intermetallic Fe₃Ni in Fm-3m
functional: r²SCAN
volume: 12 Å³/atom

ordered K₂Se₀.₇₅S₀.₂₅ in Pm-3m
functional: PET-OMat-S+D3(BJ) (machine-learned potential)
volume: 36 Å³/atom

intermetallic GaAl₅ in C2/m
functional: MACE-MPA-0 (machine-learned potential)
volume: 17 Å³/atom

rhombohedral perovskite caesium germanium iodide
functional: PET-OMAD-S (machine-learned potential)
volume: 41 Å³/atom
measured: volume 42.79 Å³/atom (293 K, diffraction)

Zn₃MgS₃Se in Amm2
functional: MACE-MPA-0+D3(BJ) (machine-learned potential)
volume: 21 Å³/atom

ordered Ge₀.₅Si₀.₅O₂ in P2₁/c
functional: GGA-PBE
volume: 9 Å³/atom

rutile hafnium dioxide in P4₂/mnm
functional: r²SCAN+D3(BJ)-ATM
volume: 13 Å³/atom
measured: HfO2 (P21/c): volume 11.53 Å³/atom (diffraction)

Zn₆SeTe₅ in C2
functional: Stillinger-Weber (force field)
volume: 27 Å³/atom

ZrAs₂ (zirconium diarsenide) in Pnma
functional: PET-OMat-S (machine-learned potential)
volume: 19 Å³/atom
measured: volume 18.87 Å³/atom (diffraction)

calcium palladium arsenide CaPd₂As₂ in I4/mmm
functional: r²SCAN
volume: 19 Å³/atom

Mg (magnesium metal) in Im-3m
functional: GGA-PBE
volume: 23 Å³/atom
measured: Mg (P63/mmc): volume 23.79 Å³/atom (diffraction)

In2Ga3Sc3N8 in Pm
functional: r²SCAN
volume: 14 Å³/atom